{"formula": "N6 Ti2 V1 W3", "sg": "Imm2, orthorhombic", "xc": "PBE", "volume [Å³/atom]": 9.8}
{"formula": "Cd1 Na1", "sg": "Pmmn, orthorhombic", "xc": "PET-OMAD-S (machine-learned potential)", "volume [Å³/atom]": 23.9}
{"formula": "C2 Mo3 N2 Ti1", "sg": "P-3m1, trigonal", "xc": "MACE-MPA-0 (machine-learned potential)", "volume [Å³/atom]": 10.2}
{"formula": "Al1 In2 N4 Y1", "sg": "Cmmm, orthorhombic", "xc": "PW91", "volume [Å³/atom]": 12.5}
{"formula": "Ga3In2AsSb4", "sg": "Cm", "xc": "PBEsol", "volume [Å³/atom]": 29.6}
{"formula": "Ge1 Si2", "sg": "C2/m, monoclinic", "xc": "PBEsol", "volume [Å³/atom]": 21.0}
{"formula": "Al1 In2 N3", "sg": "Cmc21, orthorhombic", "xc": "PBE", "volume [Å³/atom]": 14.0}
{"formula": "Pb3 S1 Se2", "sg": "Immm, orthorhombic", "xc": "PET-OMat-S (machine-learned potential)", "volume [Å³/atom]": 29.0}
{"formula": "manganese(III) arsenate (MnAsO4)", "sg": "Cmcm, orthorhombic", "xc": "PBE", "volume [Å³/atom]": 12.1, "expt.": "MnAsO4 (P21/c): volume 11.89 Å³/atom (293 K, diffraction)"}
{"formula": "lautite (CuAsS)", "sg": "Pnma, orthorhombic", "xc": "PET-MAD-S 1.6 (machine-learned potential)", "volume [Å³/atom]": 19.3, "expt.": "volume 19.37 Å³/atom (diffraction)"}
{"formula": "Hf2 O2 S1 Te1", "sg": "P21, monoclinic", "xc": "MACE-MPA-0 (machine-learned potential)", "volume [Å³/atom]": 16.8}
{"formula": "Ga1 In2 N6 Sc3", "sg": "C2/m, monoclinic", "xc": "PET-OMAD-S (machine-learned potential)", "volume [Å³/atom]": 11.3}
{"formula": "Ba2SrSn3O9", "sg": "P-3m1", "xc": "PBE+D3(BJ)", "volume [Å³/atom]": 14.5}
{"formula": "Lu1 Pt1 Sn1", "sg": "P-62m, hexagonal", "xc": "r2SCAN", "volume [Å³/atom]": 20.9}
{"formula": "beta-MgCl2", "sg": "P-3m1", "xc": "r2SCAN+rVV10", "volume [Å³/atom]": 21.8, "expt.": "volume 22.68 Å³/atom (diffraction)"}
{"formula": "cubic barium titanate", "xc": "PBEsol", "volume [Å³/atom]": 12.5, "expt.": "volume 13.14 Å³/atom (298 K, diffraction)"}